We ran r²SCAN on a (01-17)-oriented surface of Nb2RePtB5 (P-3m1) and found that its E_vac − EF is 4.6 eV.

When a (011)-oriented surface of Co4SiP3 (Pm) is calculated with r²SCAN (remark: on the SiP side of (011), next to Co), the DFT-r2SCAN reaction barrier for H2 dissociation from the adsorbed molecular precursor is 0.10 eV and the r2SCAN saddle-point energy for H2 dissociation is 0.03 eV.

We ran r2SCAN+rVV10 on a (101)-oriented surface of Na6HgTe3 (I4/mmm) and found that its surface energy σ is 0.3 J/m^2.

When Ti2NbO3 (P4/mmm) is calculated with r²SCAN, the calculated density is 5.65 g/cm^3, the E_hull (compound itself excluded from the hull) is 100 meV/atom, the E_coh per atom is 6.59 eV per atom and the DOS at the Fermi level is 0.57 per eV per atom.

We ran r2SCAN+U on La19Ni11O40 (P1) and found that its atomic volume is 14 Å³/atom.

When Sc6HfNb5O24 (P-1) is calculated with r²SCAN, the incompressibility is 164 GPa.

We ran r2SCAN+rVV10 on a (101)-oriented surface of Hf2Zr4SiBr12 (P-1) and found that its surface energy σ is 0.3 J/m^2.

We ran r²SCAN on MgPtTeO6 (P-31c) and found that its heat of formation is -1.4 eV per atom.

We ran r2SCAN+rVV10 on a neutral vacant Se site in Ca3CdZnAs2Se2 (R3m) and found that its total magnetic moment change ΔM upon vacancy formation is 0.00 μ_B.

We ran r²SCAN on Mn3CoAs3 (Pnma) and found that its atomic volume is 16 Å³/atom.

We ran r²SCAN on BaSr2(O2)3 (P-1) and found that its calculated bandgap is 3.4 eV.

When Pt31GeS32 (Amm2) is calculated with r2SCANh, the magnetization M is 0.0 μ_B/atom.

When CsAsSeS5 (P2_1/m) is calculated with r2SCAN+rVV10, the incompressibility is 13 GPa.

When Co2Ni2Ge (R-3m) is calculated with r²SCAN, the atomic volume is 11 Å³/atom.

We ran r2SCAN+D4 on Ta2CN2H2 (R-3m) and found that its incompressibility is 102 GPa.

We ran r²SCAN on Ti3P-type Ta3Ge and found that its calculated density is 14.81 g/cm^3, its E_hull (compound itself excluded from the hull) is -39 meV/atom, its E_coh per atom is 7.27 eV per atom and its DOS at the Fermi level is 0.47 per eV per atom. When Ta3Ge (Fe3P type, I-4) is measured, the density is 14.83 g/cm³ (X-ray density, X-ray powder diffraction).

When CuGeAsTe (Pmn21) is calculated with r²SCAN, the magnetization M is 0.0 μ_B/atom.

When berlinite-type GaPO4 is calculated with HSEsol, the calculated bandgap is 6.7 eV. Measurements on it find a band gap of 7.1 eV.

When AgAlGeS4 (I-4) is calculated with HSE, the magnetization M is 0.0 μ_B/atom.

When W2Cu (I4/mcm) is calculated with r²SCAN, the atomic volume is 14 Å³/atom.

When LiLu2CuSe4 (Pm) is calculated with r2SCAN+rVV10, the magnetization M is 0.0 μ_B/atom.

We ran r²SCAN on Li2Hf3N4 (P63/mmc) and found that its modulus of rigidity is 155 GPa and its modulus of elasticity in tension is 366 GPa.

When CaOsSi2 (Cmcm) is calculated with r²SCAN, the E_hull (compound itself excluded from the hull) is 121 meV/atom and the DOS at the Fermi level is 0.35 per eV per atom.

When Fe2Co (P-3m1) is calculated with r²SCAN, the average formation energy E_f for a vacancy set is 1.96 eV.

When Cs2Rb3Sr2Ta2O8F3 (C2) is calculated with r²SCAN, the r2SCAN electronic dielectric constant is 2.37.

We ran r²SCAN on a (12-32)-oriented surface of PrAlO3 (R-3c) and found that its surface energy σ is 1.7 J/m^2.

We ran r²SCAN on a neutral Ag vacancy in YAgTe2 (P-421m) and found that its total magnetic moment change ΔM upon vacancy formation is 0.00 μ_B.

We ran r²SCAN on Ti9O17 (C2/m) (remark: the magnetic order is undecided) and found that its largest site-resolved magnetic moment is 0.41 μ_B, its magnetic polarization J is 0.06 T and its abs((N_↑ − N_↓)/(N_↑ + N_↓)) at EF is 43 %.

When the (10-12) surface of AcN2 (P3121) is calculated with r²SCAN (remark: on (10−12), nearest to Ac), the H2 dissociation barrier starting from the gas-phase molecule at the r2SCAN level is 0.55 eV.

When CH3NH3TlGe2Br6 (R3) is calculated with r2SCAN+rVV10, the heat of formation is -0.5 eV per atom.

When LiTa3N4 (Pm-3m) is calculated with r²SCAN, the calculated density is 12.51 g/cm^3, the E_hull (compound itself excluded from the hull) is 156 meV/atom, the E_coh per atom is 6.80 eV per atom and the DOS at the Fermi level is 0.26 per eV per atom.

We ran r²SCAN on a (111)-oriented surface of CoCuBe2 (P4/mmm) and found that its surface energy σ is 2.4 J/m^2.